First-principles data

We ran PET-MAD-S 1.6+D3(BJ) (machine-learned potential) on Cl₅Cs₂ISn in I4mm, tetragonal and found that its V/N is 33.2 Å^3/atom.
When AgCa₁₀Cu in I4/mmm, tetragonal (-1.2% isotropic strain within the (110) plane) is calculated with r²SCAN, the lowest Γ-point phonon frequency excluding acoustic modes (imaginary reported as negative) is 50.30 cm⁻¹.
We ran PBE0 on BaCdP₂Sr in Cmc2₁, orthorhombic and found that its calculated minimum direct band gap is 2.223 eV, its Voigt–Reuss–Hill shear modulus is 28.84 GPa, its E_VRH is 71.29 GPa, its νH is 0.236, its longitudinal wave velocity of the polycrystalline aggregate is 4.239 km/s and its S-wave velocity of the polycrystalline material is 2.492 km/s.
We ran r²SCAN on beta-gallium oxide (-1.6% axial strain in the [100] direction) and found that its lattice thermal conductivity at 300 K, averaged over x, y and z is 17.41 W/(m K) and its isotropic average of the lattice thermal conductivity tensor at 300 K in the absence of isotopic disorder is 17.59 W/(m K). When unstrained Ga2O3 (β, C2/m) is measured, the thermal conductivity is 21 W/(m K).
We ran r²SCAN on AgAuPdSn in I4̄m2, tetragonal (remark: without LO-TO splitting) and found that its highest phonon wavenumber at q = 0 (without LO–TO splitting) is 145 cm⁻¹.
We ran GGA-PBEsol on Ge₃MoSiW in Cm, monoclinic (+1% axial strain in the [100] direction) and found that its lowest Γ-point phonon frequency excluding acoustic modes (imaginary reported as negative) is 124.5 cm⁻¹.
We ran r2SCAN+D3(BJ) on KMg₂NaP₂ in P4mm, tetragonal and found that its calculated band gap Eg is 2.10 eV.
When Hf₃S₂Se₂Te₂ in P3m1, trigonal is calculated with r2SCAN+rVV10+SOC, the ΔHf is -1.45 eV per atom.
We ran r²SCAN on PdRhIn2 in Fm-3m and found that its c44 is 71.17 GPa and its νH is 0.411.
When Ag₂Al₂S₃Se in C2, monoclinic is calculated with HSE, the ρ is 4.160 g/cc, the mean nearest-neighbour distance is 2.355 angstrom, the lattice parameter a is 11.96 angstrom, the b-axis length is 5.769 angstrom, the c lattice constant is 5.851 angstrom and the angle β between the conventional lattice vectors a and c is 118.4 deg.
When BiIrTi in F4̄3m, cubic is calculated with WC (remark: without LO-TO splitting), the highest phonon wavenumber at q = 0 (without LO–TO splitting) is 200 cm⁻¹.
When wolframite-type magnesium tungstate in P2/c, monoclinic (+2% isotropic strain within the (001) plane) is calculated with mBJ, the calculated minimum direct band gap is 4.684 eV. When MgWO4 (P2/c) is measured, the optical gap is 4.17 eV (at an unstated temperature, by ultraviolet–visible spectroscopy, on a sample made by solid-state reaction).
We ran GGA-PBEsol on Ba2SnF6 in Immm and found that its V/N is 18.2 Å^3/atom.
When LiCuGa2Se4 in I-42m (+1% uniaxial strain along [100]) is calculated with r²SCAN, the lowest Γ-point phonon frequency excluding acoustic modes (imaginary reported as negative) is 71.05 cm⁻¹.
When SbSc₃Te₂ in Immm, orthorhombic is calculated with HSE, the lowest Γ-point phonon frequency excluding acoustic modes (imaginary reported as negative) is 52.22 cm⁻¹.
When La2Co3Ge in R-3m is calculated with r²SCAN, the calculated band gap Eg is 0.00 eV.
We ran GGA-PBEsol on CdCl₆KSb in P312, trigonal and found that its static dielectric constant ε0 is 11.0.
We ran HSE on CaOsPtSi2 in I-4m2 and found that its bulk elastic modulus is 150 GPa.
We ran r2SCAN+rVV10 on S₃Se₂Te₃Zr₄ in P3m1, trigonal and found that its DOS near EF (about ±0.4 eV) is 0.395 states/eV per atom.
We ran HSE on Nb₇Ta₂ in C2/m, monoclinic (-1% isotropic strain within the (100) plane) and found that its DOS near EF (about ±0.2 eV) is 1.151 states/eV per atom, its strain energy is 2.139 meV atom⁻¹ and its direction-averaged in-plane stress σip (positive for tension) is -1.669 GPa.
When VTe₂ (vanadium ditelluride) in P3̄m1, trigonal is calculated with rVV10+SOC, the DOS near EF (about ±0.2 eV) is 0.878 states/eV per atom, the largest atomic spin magnetic moment is 1.326 μB and the maximum magnitude of the site-projected orbital moment is 0.033 μB.
We ran r²SCAN on CoO₂Pb₂Se₂Zn in P3m1, trigonal (remark: not the ground state) and found that its lowest Γ-point phonon frequency excluding acoustic modes (imaginary reported as negative) is 31.46 cm⁻¹.
We ran PET-OMat-S (machine-learned potential) on TiV in Imma, orthorhombic and found that its ΔHf is 0.04 eV per atom.
We ran SevenNet-l3i5 (machine-learned potential) on RbBrF2 in R-3m (-0.75% biaxial strain in the (0001) plane) (remark: doubtful: it relaxed to a cell whose proportions differ from the given one's by over 8%) and found that its lowest Γ-point phonon frequency excluding acoustic modes (imaginary reported as negative) is 56.54 cm⁻¹.